DFT results

Calculations on K2ThTe3 in C2/m with Boltzmann equation in r2SCAN yield a wave-like tunneling fraction of the lattice thermal conductivity at 300 K from the Boltzmann transport equation with r2SCAN of 8.92 %, a ratio of the largest to the smallest principal lattice thermal conductivity at 300 K calculated with r2SCAN of 2.01, a κ_lat along the lowest-conductivity axis (T = 300 K, r²SCAN) of 0.69 W/(m·K), a mode-averaged phonon linewidth normalized by frequency at 300 K with the r2SCAN meta-GGA of 2.5 % and an isotropic average of the lattice thermal conductivity tensor at 300 K (Boltzmann transport, r2SCAN meta-GGA) of 1.05 W/(m·K). With r2SCAN meta-GGA, we obtain for ordered CdSe0.5S0.5 in P3m1 a V/N of 27.1 Å³ per atom. Calculations on Co3Al4 in R-3m with r2SCAN meta-GGA yield a V/N of 12.7 Å³ per atom. With r2SCAN meta-GGA, we obtain for delafossite YCuO2 in R-3m a density ρ of 5.00 g/cc, a ΔE vs. competing phases of 21 meV per atom and an E_coh of 6.00 eV per atom. Measurements on Al2S3 (P61) find a band gap of 4.1 eV. With HSE06 hybrid DFT, we obtain for Al2S3 (aluminium sulfide) in R-3c a calculated min. direct gap of 3.69 eV. With HSE06 hybrid DFT, we obtain for Li2SiO3 (lithium metasilicate) in Cmc2_1 an optical permittivity ε_opt of 2.51, a frequency of the softest optical mode at the Brillouin-zone center of 210 cm^-1 and a wavenumber of the highest vibrational mode at the Brillouin zone center with TO–LO splitting of 1153 cm^-1. With r2SCAN+rVV10, we obtain for Cd4ZnS5 in Cmc21 a G of 19 GPa and an E of 51 GPa. With r2SCAN meta-GGA, we obtain for MnFeB(101) in C2/m a surface energy per unit area of 2.37 J/m2. Calculations on Zr3VFe8 in R3m with r2SCAN+DMFT at 600 K with a fixed double counting, paramagnetic, with an assumed rate for phonons yield a DMFT resistivity at 600 K of 101 micro-ohm cm. Calculations on PtCu3 in Pm-3m with r2SCAN meta-GGA yield a bulk modulus B0 of 190 GPa. With r2SCAN+U, we obtain for Y2W2O7 in I4_1/a a wavenumber of the softest optical phonon of 75 cm^-1. Calculations on SrIrGe3 in I4mm with r2SCAN meta-GGA yield a magnetic moment of 0.00 Bohr magnetons per atom. With r2SCAN+rVV10, we obtain for BaHgSn in P63/mmc a magnetic moment of 0.00 Bohr magnetons per atom. With r2SCAN+U, we obtain for Mg3Mo2O7 in Cc a density ρ of 4.83 g/cc and a ΔE vs. competing phases of 86 meV per atom. With HSE06 hybrid DFT, we obtain for ordered Sn0.25Si0.75O2 in P3_221 a V/N of 14.3 Å³ per atom. Experiment gives Tl4GeS4 (Cc) a volume of 27.51 Å³/atom (diffraction). With r2SCAN+rVV10, we obtain for Tl4GeS4 in Cc a V/N of 27.3 Å³ per atom. Calculations on LuCu4Be in P-6m2 with r2SCAN meta-GGA yield a density ρ of 8.92 g/cc, a ΔE vs. competing phases of 48 meV per atom, an E_coh of 4.11 eV per atom and a total DOS at the Fermi energy of 0.53 per eV per atom. Calculations on CdZn4Te5 in I-4m2 with HSE06 hybrid DFT yield a calculated bandgap of 2.08 eV. Calculations on Ho3OsO7 in C222_1 with HSE06 hybrid DFT (remark: without scattering by spins) yield a 300 K lattice thermal conductivity (LTC) along a from the Peierls–Boltzmann equation using HSE06 of 2.04 W/(m·K), a κph,b (300 K, HSE06 BTE) of 1.99 W/(m·K), a κL along c at 300 K (HSE06, phonon BTE) of 3.09 W/(m·K), an isotopically pure mean κL at 300 K (HSE06, BTE) of 2.38 W/(m·K) and a lattice contribution to the thermal conductivity at 300 K, maximum over all directions (Boltzmann transport, HSE06) of 3.09 W/(m·K). Calculations on MgZn2Te3 in Cmc2_1 (temperature: 300) with r2SCAN meta-GGA yield a lattice thermal conductivity along the c axis at 300 K (BTE, r2SCAN) of 13.82 W/(m·K). With r2SCAN, at 300 K with vibrations, we obtain for monoclinic aluminium niobate a phonon-corrected volume V at 300 K from the r2SCAN meta-GGA of 11.85 Å³ per atom. With r2SCAN with the gap of HSE06, with independent particles, we obtain for Ca2SnO4 (calcium orthostannate) in Pbam a k (film, λ = 633 nm) of 0.00 and an index of refraction of the film at 633 nm of 1.89. With r2SCAN meta-GGA, we obtain for perovskite SrIrO3(110) a surface energy per unit area of 1.22 J/m2. With r2SCAN+U, we obtain for Na4NiO4 in P-1 a V/N of 12.9 Å³ per atom.